ZrMoN in P4/nmm was studied in r2SCAN+SOC, where its electronic density of states near the Fermi level (within about 0.2 eV) equals 0.391 states/eV per atom.
Cu2InScO4 in C2/m was studied in r2SCAN+rVV10, where its formation energy from the elements equals -1.98 eV/atom.
Within r2SCAN+D3(BJ), Ta3S2 in I4/mmm (remark: doubtful: two programs disagree under rVV10) is found to have a volume of 17.0 Å3/atom. In experiments on Ta3S2 (Aem2), the volume is 18.05 Å³/atom (diffraction).
Within GLLB-SC, BaSrMgAs2 in Cmc2_1 is found to have a calculated E_g (direct) of 2.385 eV.
La2PtO2 in I4/mmm was studied in PBEsol, where its formation energy from the elements equals -2.57 eV/atom.
MnZnSn2O6 in R3 was studied in r²SCAN, where its lowest optical-branch frequency at the BZ center (negative for an imaginary mode) equals 121.8 1/cm.
Within r2SCAN+D3(BJ)-ATM, GaAl3BAs5 in R3m ((0001) in-plane biaxial strain of -2.25%, no out-of-plane cell relaxation) is found to have an energy relative to the unstrained structure of 13.80 meV/atom and a mean in-plane stress σ_∥ (positive = tensile) of -4.941 GPa.
titanium trialuminide in Pmmm was studied in r²SCAN, where its volume equals 16.0 Å3/atom.